First-principles data

Crystal, Symmetry, Method, Cell volume per atom [Å³ per atom], experiment
Cs3RbAu7Sn2, R3m, PET-OMat-S (machine-learned potential), 32.7, -
rutile-type ZrO2, No. 136, MACE-MPA-0 (machine-learned potential), 13.3, ZrO2 (P21/c): volume 11.74 Å³/atom (diffraction)
InTe, No. 160, PBEsol+D3(BJ), 33.4, InTe (Fm-3m): volume 29.22 Å³/atom (diffraction)
CsRbSb2O6, Fm-3m, SevenNet-0 (machine-learned potential), 14.2, -
Se2S, No. 5, revPBE+D3(BJ), 22.5, -
AlInZnO4, No. 160, PET-MAD-S 1.6 (machine-learned potential), 11.2, -
InTlAg2I4, No. 97, WC, 31.5, -
ordered PbTe0.75Se0.25, No. 221, PBE, 34.2, -
Ga3In2PAs4, No. 160, PBEsol, 24.3, -
Ta2Mo2C3, Cm, PBEsol, 11.6, -
Al3In2P2As3, No. 160, SevenNet-l3i5 (machine-learned potential), 24.7, -
Zn3Hg2TeS2Se2, No. 6, Stillinger-Weber (force field), 24.6, -